First-principles data

- Ba2Cu2CoO2S2 (I4/mmm), at 3 GPa: PBEsol density of states within about 0.2 eV of the Fermi level 0.338 states/eV per atom, spin polarisation near the Fermi level -56.59 %, largest spin moment on one atom 1.737 μB; vs experiment: Ba2Cu2CoO2S2 (I4/mmm) at ambient pressure: ordered moment = 4.45 μB (for Co, powder neutron diffraction)
- TaIrRhZn (I-4m2): LDA density of states within about 0.2 eV of the Fermi level 0.297 states/eV per atom, mean Fermi velocity 7.114 10⁵ m/s
- PdSnTe (F-43m): AM05 density of states within about 0.2 eV of the Fermi level 0.224 states/eV per atom, mean Fermi velocity 4.096 10⁵ m/s, shear modulus (Hill average) 24.22 GPa, Young's modulus (Hill average) 66.42 GPa, elastic constant C11 131.5 GPa, elastic constant C12 63.12 GPa
- Cu2Au2Ag (C2/c), -0.75% biaxial strain in the (001) plane: r²SCAN+SOC density of states within about 0.2 eV of the Fermi level 0.260 states/eV per atom
- Ta5Pd2 (I4/mmm): OFR2 density of states within about 0.2 eV of the Fermi level 0.829 states/eV per atom
- L12 Ni3Co (Pm-3m), +0.8% biaxial strain in the (001) plane: r²SCAN+rVV10 (remark: doubtful: the cells may be in different spin or electronic states, so their differences needn't come from the stated change) density of states within about 0.2 eV of the Fermi level 1.133 states/eV per atom, mean Fermi velocity 2.726 10⁵ m/s, spin polarisation near the Fermi level -77.28 %, largest spin moment on one atom 2.030 μB, energy relative to the unstrained cell 0.985 meV/atom, mean in-plane stress, positive in tension -1.173 GPa; vs experiment: unstrained Ni3Co (alloy, Fm-3m): ordered moment = 1.9 μB (for Co, neutron diffuse scattering)
- Pt2CuAl (Pmmm): LDA density of states within about 0.2 eV of the Fermi level 0.235 states/eV per atom, mean Fermi velocity 8.554 10⁵ m/s
- D019 Fe3Ga, +1.6% biaxial strain in the (10-10) plane, other dimensions held: r2SCAN density of states within about 0.2 eV of the Fermi level 0.526 states/eV per atom, spin polarisation near the Fermi level -29.95 %, largest spin moment on one atom 2.755 μB, energy relative to the unstrained cell 1.165 meV/atom, mean in-plane stress, positive in tension 2.243 GPa; vs experiment: unstrained Fe3Ga (Fm-3m): ordered moment = 1.7 μB (for Fe)
- LaPtGaN (P4/nmm): BEEF-vdW density of states within about 0.2 eV of the Fermi level 0.334 states/eV per atom
- MoPd (Pmma): PBEsol density of states within about 0.2 eV of the Fermi level 0.821 states/eV per atom, mean Fermi velocity 3.723 10⁵ m/s, Drude plasma energy (mean over directions) 5.400 eV, resistivity times mean free path, ρλ (mean over directions) 8.287 10⁻¹⁶ Ω m²
- ZrTa2Ge2Si4 (C222): LDA density of states within about 0.2 eV of the Fermi level 0.220 states/eV per atom
- MgTiCu2 (P4/mmm): HSE03 density of states within about 0.2 eV of the Fermi level 0.456 states/eV per atom, spin polarisation near the Fermi level 13.24 %, largest spin moment on one atom 0.614 μB